DFT results

DFT (LDA) run on rhombohedral ordered Si0.5Ge0.5 (R-3m, no. 166), under uniaxial strain of +1% in the [0001] direction finished: average Poisson strain = -0.169 %
DFT (PBE) run on orthorhombic Fe3CoPt3Ni5 (Pmm2, no. 25), -2.25% biaxial (001) strain at constant perpendicular cell length finished: average distance from each atom to its closest neighbor = 2.521 Å, shortest Fe–neighbor distance in the first coordination shell = 2.458 Å, longest Fe bond length in the first coordination shell = 2.673 Å
DFT (PBE) run on hexagonal CdSe, pressurized to 2 GPa finished: average electron effective mass = 0.06 m_e [experiment: CdSe (P63mc) at ambient pressure: electron mass = 0.13 m_e (at Γ)]
DFT (PBEsol) run on tetragonal ordered Mg0.5Cd0.5S (I-42d, no. 122) finished: calculated Eg (direct) = 2.080 eV
DFT (PBEsol) run on KYZr2O6 (P4/mmm) finished: heat of formation = -3.19 eV atom⁻¹
DFT (PBEsol) run on fluorite CdF2 (Fm-3m, no. 225) finished: average electron effective mass = 0.37 m_e [experiment: electron mass = 0.4 m_e]
MACE-MPA-0 (machine-learned potential) run on tetragonal TiNiSi2 (P4/mmm, no. 123) finished: elastic stiffness constant C44 = 69.78 GPa
DFT (r2SCAN) run on rhombohedral ordered In0.8Ga0.2As (R3m, no. 160) (remark: doubtful: it includes the strain energy of another functional's geometry) finished: heat of formation = -0.39 eV atom⁻¹
DFT (r2SCAN) run on hexagonal NiPt (P-6m2, no. 187) (remark: doubtful) finished: mean magnitude of the group velocity on the Fermi surface = 3.006 10⁵ m/s
HSE06@PBE run on monoclinic ordered Ga0.75Al0.25N (Cm, no. 8), +1% (001) biaxial strain finished: calculated Eg (direct) = 3.323 eV [experiment: Ga0.75Al0.25N (alloy, P63mc): band gap = 3.95 eV (film, 106 nm, 300 K, spectroscopic ellipsometry)]
DFT (PBE) run on orthorhombic ordered W0.5Mo0.5CoAl2 (Pmm2, no. 25), +1% (001) biaxial strain (remark: not the ground state) finished: net magnetization = 0.16 μB/atom
MACE-MPA-0 (machine-learned potential) run on orthorhombic TaNb2C3 (Immm, no. 71), -3.6% (100) biaxial strain finished: strain energy = 64.46 meV atom⁻¹, half-trace of the in-plane stress tensor (compression negative) = -26.32 GPa
DFT (LDA) run on CoPt2NiAl4 (I4mm) finished: DOS within ~0.2 eV of EF = 0.504 states/eV per atom, maximum local spin moment = 0.000 μB
DFT (PBEsol) run on MnPtGa (P63/mmc), -0.5% uniaxial strain along [1-100] finished: cell length a = 4.283 Å, length of lattice vector c = 5.338 Å, ρ = 12.47 g/cc, average distance from each atom to its closest neighbor = 2.539 Å, shortest Mn–neighbor distance in the first coordination shell = 2.669 Å, longest Mn bond length in the first coordination shell = 2.822 Å [experiment: unstrained MnPtGa (P63/mmc): a = 4.334, c = 5.583 Å (single crystal, 300 K, single-crystal X-ray diffraction)]
DFT (LDA) run on Ta3SnS6 (P63/mcm) finished: calculated bandgap = 0.00 eV
DFT (PBE) run on hexagonal Nb7Ni6B8 (P6/m, no. 175) finished: net magnetization = 0.00 μB/atom